{"formula": "chlorosodalite (Na₄Al₃Si₃O₁₂Cl)", "xc": "r²SCAN", "volume [Å³ per atom]": 15.2, "experiment": "volume 15.23 Å³/atom (293 K, diffraction)"}
{"formula": "Cl₂·H₂O", "sg": "P2₁", "xc": "PBE+D3", "calculated band gap [eV]": 2.60}
{"formula": "LiIrSi", "sg": "I4mm", "xc": "PBE", "density [g/cm³]": 10.11, "energy above competing phases [meV/atom]": 61, "cohesive energy [eV/atom]": 5.03, "states at Fermi level [per eV per atom]": 0.20}
{"formula": "Nb₃PdB₆", "sg": "Pmmn", "xc": "r²SCAN", "calculated band gap [eV]": 0.00}
{"formula": "Rb₂CaSiS₄", "sg": "I4̄2m", "xc": "r2SCAN+rVV10", "volume [Å³ per atom]": 26.4}
{"formula": "La₄Gd₂Pb₂C", "sg": "I4/mmm", "xc": "r2SCAN+rVV10, Reuss's bound at 300 K", "Reuss bulk modulus at 300 K by r2SCAN [GPa]": 47}
{"formula": "YbBrF", "sg": "P4/nmm", "xc": "PBE0", "formation energy [eV per atom]": -3.08}
{"formula": "Li₂NiO₃", "sg": "C2/m", "xc": "r²SCAN", "calculated band gap [eV]": 1.52}
{"formula": "lacunar spinel GaNb₄S₈", "xc": "PBE", "calculated band gap [eV]": 0.00, "experiment": "band gap 0.13 eV (cubic lacunar spinel, single crystal, 300 K, infrared reflectivity)"}
{"formula": "Li₄CuAlSe₄", "sg": "Pmmn", "xc": "r2SCAN+rVV10", "density [g/cm³]": 3.62, "energy above competing phases [meV/atom]": 39, "cohesive energy [eV/atom]": 3.64}
{"formula": "Sc₆FePb₂", "sg": "P6̄2m", "xc": "PBEsol", "formation energy [eV per atom]": -0.36}
{"formula": "Ca₄Cu₅O₁₀", "sg": "C2/m", "xc": "r²SCAN", "volume [Å³ per atom]": 12.3}
{"formula": "CsAlGeSi₄", "sg": "Ama2", "xc": "HSE06", "calculated band gap [eV]": 0.00}
{"formula": "Na2MgSe2", "sg": "Pbcn", "xc": "r²SCAN", "calculated band gap [eV]": 2.89}
{"formula": "ordered Cs₀.₅Rb₁.₅O", "sg": "R3̄m", "xc": "HSE06", "calculated band gap [eV]": 1.51}
{"formula": "bismuth sesquioxide", "sg": "C2/m", "xc": "r2SCAN+rVV10", "density [g/cm³]": 9.22, "energy above competing phases [meV/atom]": 91, "cohesive energy [eV/atom]": 3.95, "experiment": "Bi2O3 (P21/c): cohesive energy 1735.6 kJ/mol (298.15 K, enthalpy of atomisation at 298 K); Bi2O3 (α (bismite), P21/c): density 9.371 g/cm³ (298 K, X-ray density)"}
{"formula": "MnNbI6", "sg": "C2", "xc": "r2SCAN+U+rVV10", "density [g/cm³]": 5.11, "energy above competing phases [meV/atom]": 28}
{"formula": "K3FeS3", "sg": "C2/m", "xc": "r²SCAN", "largest atomic moment [μB]": 3.52, "magnetisation [T]": 0.00, "lead of parallel spins over the best other order [meV per magnetic atom]": -160}
{"formula": "(H₃O)VBr₃", "sg": "P6₃", "xc": "r2SCAN+U", "density [g/cm³]": 3.36, "energy above competing phases [meV/atom]": 11}
{"formula": "La₆Mn₄P₄O₇", "sg": "Pccm", "xc": "r²SCAN", "density [g/cm³]": 5.53, "energy above competing phases [meV/atom]": 34, "cohesive energy [eV/atom]": 5.87}
{"formula": "Li₄TlBr₅", "sg": "I4/m", "xc": "r2SCAN+rVV10", "formation energy [eV per atom]": -1.50}
{"formula": "GdMoC₂", "sg": "Pnma", "xc": "r²SCAN", "volume [Å³ per atom]": 13.3}
{"formula": "CaPd₂As₂", "sg": "I4/mmm", "xc": "r²SCAN", "volume [Å³ per atom]": 18.9}
{"formula": "ordered Cs₀.₅Rb₀.₅Br", "sg": "P4/mmm", "xc": "HSE06", "calculated band gap [eV]": 5.59}